First-principles data

r²SCAN+D4 run on CuAlP2S6 (#146) finished: enthalpy of formation = -0.5 eV/atom
r2SCAN run on B2 CoGa, (110) surface finished: surface energy = 1.6 J/m^2
an optimally tuned hybrid (PBE-based) run on ordered In0.2Al0.8Sb (#44) finished: short-range HFX fraction α_SR (tuned) = 27.7 %, mean-square spread of the Wannier orbital chosen for optimal tuning = 4.29 Å²
r2SCAN run on ruthenium palladium silicide (RuPd16Si15) (#8) finished: net magnetization = 0.0 μ_B/atom
HSEsol run on RbAg3Cu4Al8Te16 (I-4) finished: enthalpy of formation = -0.5 eV/atom
r2SCAN run on Ti3Ir3Al2 intermetallic (#123), (111) surface finished: surface energy = 2.2 J/m^2
r2SCAN run on W2NiP3 (C2/m) finished: density = 10.26 g/cm³, signed distance to the hull of all other phases (positive above) = 45 meV per atom, cohesive energy = 5.56 eV/atom, Fermi-level density of states = 0.37 per eV per atom
r²SCAN+rVV10 run on yttrium copper telluride (Y4CuTe3) (#166) finished: density = 6.04 g/cm³, signed distance to the hull of all other phases (positive above) = 78 meV per atom, cohesive energy = 4.82 eV/atom, Fermi-level density of states = 0.51 per eV per atom
r2SCAN run on Y3Cu4Si4 (Immm) finished: mean atomic volume = 17 Å^3/atom
HSE06 run on wolframite-type magnesium tungstate finished: computed direct band gap = 4.94 eV [measured: band gap 4.95 eV (77 K, excitation threshold of thermally stimulated luminescence)]
r²SCANh run on CuAl(SO4)2 (#12) finished: net magnetization = 0.0 μ_B/atom
r²SCAN+rVV10 run on Li2CdSiTe4 (#82) finished: enthalpy of formation = -0.6 eV/atom